Simulation summary

| formula | space group | case | lab value | functional | remark | result |
|---|---|---|---|---|---|---|
| HgCdTe2 | P-4m2 | - | - | evGW0 | - | calculated band gap E_g 0.79 eV |
| ZrCO4 | I41/amd | no spin | - | r²SCAN | - | formation energy -2.44 eV per atom |
| TiTa2C3 | Immm, No. 71 | - | - | r²SCAN | - | magnetization M 0.00 μB per atom |
| monazite-type bismuth orthophosphate | - | - | band gap 3.87 eV (powder, diffuse reflectance) | HSE06 | - | calculated band gap E_g 5.34 eV |
| PbGe2I6 | R-3m | interstitial H | - | the study of a defect in DD-RSH-CAM (with r2SCAN+rVV10's lattice and size correction) | - | DD-RSH-CAM acceptor transition level of the defect relative to the valence band maximum 1.41 eV; DD-RSH-CAM depth of the defect's deepest level from the nearer band edge 1.38 eV; H_i donor transition level below the CBM, calculated with DD-RSH-CAM 1.38 eV; DD-RSH-CAM formation energy of H_i⁺ at the VBM referenced to H2 gas 0.35 eV |
| 2H-barium nickel trioxide | - | - | - | r2SCAN+U | - | elongation of the equilibrium morphology 2.43; degree of flatness of the equilibrium particle shape 1; percentage of total facet area from the dominant form in the equilibrium morphology 71 %; ⟨γ⟩_Wulff 0.89 J m⁻²; E_f of a 5 nm nanoparticle -1.771 eV per atom; ECS sphericity 0.849 |
| MnFe3Ni6 | P21/m | - | - | r²SCAN | - | average energy of a set of vacancies 1.72 eV |
| Ag3NSeO3 | R3c, No. 161 | - | - | HSE06 | - | calculated band gap E_g 1.85 eV |
| TiRh2Be | Fm-3m, No. 225 | - | - | r²SCAN | - | B_0 222 GPa |
| NaSrP | P-62m, No. 189 | (11-21)-oriented surface | - | r²SCAN | may be polar | surface formation energy 0.73 J m⁻² |
| Tl2Ag2TiS4 | I-42m, No. 121 | - | - | r2SCAN+rVV10 | - | calculated band gap E_g 1.87 eV |
| Fe5CoGa6 | Cmmm, No. 65 | - | - | r²SCAN | - | magnetization M 0.10 μB per atom |
| diindium pentatelluride (In2Te5) | Cc, No. 9 | - | - | HSE06+D3 | - | calculated band gap E_g 1.42 eV |
| ordered Mg0.2Zn0.8O | P3m1, No. 156 | ion: Li, by: interstitial, directions: 1 | - | a search for hops corrected in HSE06 (with a learned potential, which alone relaxed some or all structures) | - | lowest barrier to long-range interstitial Li migration with the HSE06 hybrid functional 0.773 eV |
| Cs2Zr(BO3)2 | R-3m, No. 166 | (11-20)-oriented surface | - | r2SCAN+rVV10 | - | ionization potential (semilocal DFT) 5.45 eV; electron affinity χ from a semilocal functional 1.46 eV |
| caesium chlorochromate (CsCrO3Cl) | Pnma, No. 62 | - | - | r2SCAN+rVV10 | - | atomic volume 20.6 Å³ per atom |
| Y2ScN3 | P-3m1, No. 164 | - | - | G0W0 with spin-orbit coupling | - | calculated band gap E_g 1.07 eV |
| ScPdGa | Pnma, No. 62 | (210)-oriented surface | - | r²SCAN | - | surface formation energy 1.35 J m⁻² |
| vanadium antimonate (VSbO4) | I4_1md, No. 109 | - | - | r²SCAN | - | formation energy -2.08 eV per atom |
| Co2MnGa | P4/mmm, No. 123 | - | - | r²SCAN | - | theoretical density 8.75 g/cm3; ΔE vs. competing phases 45 meV per atom; crystal binding energy relative to isolated atoms 4.06 eV per atom; electronic DOS g(E_F) 0.66 per eV per atom |
| Pt3V(SO4)4 | P-1, No. 2 | - | - | r²SCAN | - | theoretical density 4.86 g/cm3; ΔE vs. competing phases 132 meV per atom; crystal binding energy relative to isolated atoms 4.38 eV per atom |
| BiInSeS2 | P2_1/m, No. 11 | - | - | HSE06 | - | calculated minimum direct band gap 2.05 eV; calculated fundamental gap including spin–orbit effects 1.26 eV; theoretical density 5.73 g/cm3; ΔE vs. competing phases 39 meV per atom |
| BiGe4Te5 | Immm | neutral Bi vacancy, Bi-rich | - | r2SCAN+rVV10 | - | defect formation energy -1.42 eV |
| Li3Sc5S8 | R-3m, No. 166 | - | - | r²SCAN | - | magnetization M 0.00 μB per atom |